DFT results

According to rev-vdW-DF2, tetragonal La2Cr4Si3GeC2 (I4mm) has a computed energy band gap of 0.0 eV.

At the r2SCAN level, monoclinic iron(II) pyrophosphate (C2/m) (remark: without LO-TO splitting) shows a highest Γ-point phonon frequency of 1153 cm⁻¹.

At the rVV10 level, tetragonal zirconium monotelluride (P4/nmm) (under biaxial strain of +2.4% in the (001) plane) shows an E(ε) − E(0) of 16.62 meV/atom and an average of the two in-plane principal stresses (tension taken as positive) of 4.079 GPa.

According to PET-OMAD-S (machine-learned potential), tetragonal Zn4InHg3Al4 (I4mm) has a transverse wave speed c_T in a polycrystalline solid of 1.311 km s⁻¹ and a Debye temperature (elastic) of 167.1 K.

According to rVV10, monoclinic TiTeS (Cm) has a density of 4.708 g/cc, a mean nearest-neighbor separation of 2.560 Å, a unit cell dimension a of 6.155 Å, a lattice parameter b of 10.62 Å, a c-axis lattice parameter of 6.822 Å and a β (conventional cell) of 100.1 deg.

According to WC, CdRhPdZn (F-43m) has a formation energy per atom of -0.3 eV/atom.

At the MS-B86bl level, cubic gallium(III) nitride (+3% uniaxial deformation along [111]) shows an E(ε) − E(0) of 8.562 meV/atom and a uniaxial stress (tension positive) of 9.719 GPa.

According to HSE12, SrAuCuGe2 (I-4m2) (+2.25% biaxial strain in the (001) plane, other dimensions held) has a density of states N(E) averaged over approximately E_F ± 0.2 eV of 0.269 states/eV per atom, an E(ε) − E(0) of 9.997 meV/atom and an average of the two in-plane principal stresses (tension taken as positive) of 3.335 GPa.

At the HSE06 level, rhombohedral Hg3Sn2Se4Te (R3m) shows a computed energy band gap of 0.0 eV.

At the r2SCAN level, tetragonal YScGa2N4 (P4/mmm) shows a density of 5.900 g/cc, a mean nearest-neighbor separation of 2.261 Å, a unit cell dimension a of 4.528 Å, a c-axis lattice parameter of 4.522 Å and a mean Ga-site bond distance (CN = 6) of 2.263 Å.

At the HSE06 level, tetragonal BeMgSnSiP4 (I-4) shows a computed min. direct gap of 2.086 eV.

According to r2SCAN+rVV10, tetragonal CuCoP (P4/nmm) has a total magnetic moment per atom of 0.1 μ_B/atom.

According to PBEsol, hexagonal lanthanum fluoride sulfide (P63/mmc) has a computed energy band gap of 1.8 eV. In experiments on LaSF (P4/nmm), the band gap is 2.71 eV (powder, diffuse reflectance).

At the r2SCAN level, Zn2AsBr (I-42d) (on the lattice of Zn2PBr) shows an ε(0) of 11.

At the PBEsol level, tetragonal AgCuSc2Se4 (I-42m) (-0.75% uniaxial deformation along [001]) shows an E(ε) − E(0) of 0.090 meV/atom and a uniaxial stress (tension positive) of -0.152 GPa.

According to MACE-MPA-0 (machine-learned potential), rhombohedral Ca2BiNbO6 (R-3) has a formation energy per atom of -2.6 eV/atom.

At the PET-OMat-S (machine-learned potential) level, orthorhombic Ta2NbHfN4 (Pmm2) shows a V/N of 11 Å³/atom.

At the rMS-RPBEl level, tetragonal W2Ag2CuAl3 (P4mm) shows a density of states N(E) averaged over approximately E_F ± 0.2 eV of 0.550 states/eV per atom.

According to r2SCAN, BaLaCa2Pt (P4/mmm) has an out-of-plane (c-axis) ρλ product of 23.25 10⁻¹⁶ Ω m².

At the r2SCAN+SOC level, tetragonal Ca2PtSn (P4/mmm) shows a V/N of 24 Å³/atom.

At the WC level, tetragonal VNi2Al3 (P4/mmm) shows a computed energy band gap of 0.0 eV.

According to r2SCAN, tetragonal Y3FeZn2 (P4/mmm) has a V/N of 22 Å³/atom.

According to PET-OMAD-S+D3(BJ) (machine-learned potential), Y2Sc2AlN5 (R3m) (+2% uniaxial strain along [1-100], other dimensions held) (remark: without LO-TO splitting) has a highest Γ-point phonon frequency of 650 cm⁻¹.

At the PBEsol level, CdZn2S2Se (C222) (+1% biaxial strain in the (001) plane) shows a minimum optical phonon frequency ω_min at the Γ point (imaginary modes negative) of 30.30 cm⁻¹.

At the HSE06 level, MgCd5Se4Te2 (P3m1) shows a V/N of 31 Å³/atom.

At the DD-RSH-CAM level, rhombohedral LiTlO (R-3m) shows a computed min. direct gap of 2.768 eV.

At the r2SCAN level, monoclinic Li2AgPSeS3 (Cm) shows an ε(0) of 8.

At the PBEsol level, theta-Al2Cu shows a density of states N(E) averaged over approximately E_F ± 0.2 eV of 0.342 states/eV per atom.

According to r2SCAN-L, tetragonal TaRu2Cu (I-4m2) (at the lattice parameters of TaRu2Pt) has a total magnetic moment per atom of 0.3 μ_B/atom.

At the HSE06 level, tetragonal La2SbO2 (I4/mmm) shows a formation energy per atom of -2.8 eV/atom.

At the PET-OMat-S (machine-learned potential) level, SnPbGe2Si8 (P1) (+1.2% biaxial strain in the (010) plane) (remark: without LO-TO splitting) shows a highest Γ-point phonon frequency of 474 cm⁻¹.

According to PBEsol, Mg2Si (Fm-3m) (-1% biaxial strain in the (111) plane) has a V/N of 21 Å³/atom. When unstrained Mg2Si (Fm-3m) is measured, the volume is 21.34 Å³/atom (diffraction).